Simulation summary

KCoNiIn₉ [P6̄m2], +2.4% biaxial strain parallel to (101̄0) by DFT-PBE → volume 25 Å³/atom
Sr₂NbRuO₆ [I4/m] by DFT-PBEsol → volume 12 Å³/atom
InGaPAs [Pm] by DFT (LDA) → volume 23 Å³/atom
Ti₃Ni₃Al₂ [Pm], +2% biaxial strain parallel to (001) by MEAM (force field) → volume 14 Å³/atom
In₃AlO₆ [Cm], at a pressure of 4 GPa by PET-OMat-S (machine-learned potential) → volume 13 Å³/atom
K₂SiF₆ [Fm3̄m], +0.5% biaxial strain parallel to (111) by PET-MAD-S 1.6+D3(BJ) (machine-learned potential) → volume 14 Å³/atom; vs measured: unstrained K2SiF6 (Fm-3m): volume = 14.99 Å³/atom (diffraction)
TiMo₃Fe₈ [P3m1], uniaxially strained by -1% along [0001] by EAM (force field) → volume 13 Å³/atom
SnO₂ [C2/c] by PET-OMat-S (machine-learned potential) → volume 17 Å³/atom; vs measured: SnO2 (P42/mnm): volume = 11.92 Å³/atom (diffraction)